Compound, Symmetry, Functional, Remark, Result, observed
"Nb5Te4(100) on PbTi3O7(001), fit 2", -, r2SCAN+rVV10 with HSE06 band edges, this method failed a lab check: a barrier's change between two metals on one substrate, electron Schottky barrier 0.576 eV; hole Schottky barrier 2.71 eV, -
film of Ta2O5(100) on HfO2(011) [Pbca], -, r2SCAN+rVV10 with HSE06 band edges, -, valence-band edge of Ta2O5 above that of HfO2 -0.115 eV; conduction-band edge of Ta2O5 above that of HfO2 -1.44 eV, -
Fd-3m La2Zr2O7(110) on Fd-3m Si(110), -, r2SCAN+rVV10, -, work of separation (WoS) 1.25 J m⁻²; shortest distance across the interface 1.69 Å; interface dipole barrier -1.98 eV, -
rhombohedral LaAlO3(0001) deposited on AlGaN2(010) [wurtzite (10-10)], -, r2SCAN+rVV10, -, work of separation (WoS) 1.58 J m⁻²; shortest distance across the interface 1.87 Å; interface dipole barrier -1.41 eV, -
"film of KCl(110) on TiO2(110) [P4_2/mnm], fit 2", -, r2SCAN+rVV10 with HSE06 band edges, -, valence-band edge of KCl above that of TiO2 -0.925 eV; conduction-band edge of KCl above that of TiO2 2.29 eV, -
Ni(111) on top of WO3(−101), -, r2SCAN+rVV10 with HSE06 band edges, -, electron Schottky barrier 0.0141 eV, -
HfC(100) deposited on CsGeI3(11-20), -, r2SCAN+rVV10, this method failed a lab check: work of separation, work of separation (WoS) 0.289 J m⁻², -
Ba3SnO(110) deposited on Li3Sb(110), -, r2SCAN+rVV10, -, shortest distance across the interface 2.89 Å; interface dipole barrier -1.56 eV, -
Ru(0001) on top of ZrN(001), -, r2SCAN+rVV10, -, interfacial cleavage energy 3.41 J m⁻²; W_adh (upper limit 2 × metal surface energy) 3.41 J m⁻²; angle of contact 87.0 °; interfacial spacing d 2.37 Å, -
MoTe2 on In2Se3-up, -, HSE06 with r2SCAN's spin-orbit shift, "unreliable, as it has next to no gap", calculated E_g(In2Se3-up) 1.50 eV; calculated E_g(MoTe2) 1.37 eV, -
hexagonal CuAlO2(11-20) deposited on MnTiO3(01-12), -, r2SCAN+rVV10, -, work of separation (WoS) 1.78 J m⁻²; shortest distance across the interface 1.78 Å; interface dipole barrier 0.0681 eV, -
Mg5Ta3N8, R-3m, DFT (r2SCAN), -, mean atomic volume 10.4 Å³/atom, -
NbSe2(0001) on Bi4Si3O12(110), -, r2SCAN+rVV10 with HSE06 band edges, this method failed a lab check: a barrier's change between two metals on one substrate, electron Schottky barrier 2.45 eV; hole Schottky barrier 2.38 eV, -
bilayer GeAs2, -, r2SCAN+rVV10, this method failed a lab check: normal stiffness, perpendicular interlayer spring constant per unit area (k_⊥) 50.1 GPa/nm, -
1L-Bi2Te3/1L-GaS, -, r2SCAN+rVV10, -, areal binding energy 12.7 meV/Å^2; vdW gap width 3.57 Å; interfacial dipole step ΔV 0.0477 eV, -
Cs2PbCl6(100) deposited on In2O3(100), -, r2SCAN+rVV10, -, shortest distance across the interface 2.11 Å, -
Fm-3m Ni(111) on P3121 Se(10-10), -, r2SCAN+rVV10 with HSE06 band edges, this method failed a lab check: a barrier's change between two metals on one substrate, electron Schottky barrier 0.916 eV; hole Schottky barrier 0.659 eV, -
Ta2B(001) deposited on Cu(100), -, r2SCAN+rVV10, -, work of separation (WoS) 4.73 J m⁻²; shortest distance across the interface 2.23 Å; work function difference (Ta2B minus Cu) 0.678 eV, -
"MnAl(001) deposited on Ru(10-10), fit 2", -, r2SCAN+rVV10, -, work of separation (WoS) 5.19 J m⁻²; shortest distance across the interface 2.49 Å; work function difference (MnAl minus Ru) -0.486 eV, -
Pm-3n V3Si(100) on P63/mmc V2AlC(0001), -, r2SCAN+rVV10, -, work of separation (WoS) 4.86 J m⁻²; shortest distance across the interface 2.40 Å; work function difference (V3Si minus V2AlC) -0.538 eV, -
Pnma SrNbO3(010) on Pm-3m LaCd(100), -, r2SCAN+rVV10, -, work of separation (WoS) 2.89 J m⁻²; shortest distance across the interface 2.66 Å; work function difference (SrNbO3 minus LaCd) -1.07 eV, -
Ta4AlC3, P6_3/mmc, DFT (r2SCAN), -, modulus of rigidity (G) 159 GPa; E 393 GPa, "shear modulus 132 GPa (β, 413 MAX phase), Young's modulus 324 GPa"
P42/mnm ZnF2(100) on P63/mmc MoTe2(0001), -, r2SCAN+rVV10, -, work of separation (WoS) 0.276 J m⁻²; shortest distance across the interface 3.20 Å; interface dipole barrier 0.304 eV, -
"Ti8C5(0001) deposited on MoSi2(001), fit 2", -, r2SCAN+rVV10, -, work of separation (WoS) 4.56 J m⁻²; shortest distance across the interface 2.40 Å; work function difference (Ti8C5 minus MoSi2) 0.0433 eV, -
"P63/mmc Co(0001) on P63mc CdS(0001)B, fit 2", -, r2SCAN+rVV10, this method failed a lab check: work of separation, work of separation (WoS) 1.98 J m⁻², -
AlN/Al0.375Ga0.625N on GaN(0001), -, HSE06 + spin-orbit coupling, -, conduction-band edge of Al0.375Ga0.625N above that of AlN -0.944 eV; calculated E_g(AlN) 5.08 eV; calculated E_g(Al0.375Ga0.625N) 3.88 eV, -
BaPd(010) on K2S(111), -, r2SCAN+rVV10 with HSE06 band edges, this method failed a lab check: a barrier's change between two metals on one substrate, electron Schottky barrier 0.126 eV; hole Schottky barrier 3.23 eV, -
La2Hf2O7(110) deposited on cubic GeTe(110), -, r2SCAN+rVV10, -, work of separation (WoS) 0.486 J m⁻²; shortest distance across the interface 1.86 Å; interface dipole barrier -1.32 eV, -
"monoclinic HfZrO4(102) [ferroelectric hafnia (210)] deposited on Mg3P2O8(011), fit 2", -, r2SCAN+rVV10, -, work of separation (WoS) 1.27 J m⁻²; shortest distance across the interface 1.93 Å; interface dipole barrier -0.426 eV, -
SiB3(010) deposited on CuInSe2(101), -, r2SCAN+rVV10, -, work of separation (WoS) 1.90 J m⁻²; shortest distance across the interface 2.11 Å; interface dipole barrier 0.599 eV, -
"InN(10-10) deposited on SrSiO3(100), fit 2", -, r2SCAN+rVV10, -, work of separation (WoS) 1.18 J m⁻²; shortest distance across the interface 2.10 Å; interface dipole barrier 1.42 eV, -
"film of PdS(110) on K2Pt(110), fit 2", -, r2SCAN+rVV10 with HSE06 band edges, -, valence-band edge of PdS above that of K2Pt 0.125 eV; conduction-band edge of PdS above that of K2Pt -0.819 eV, -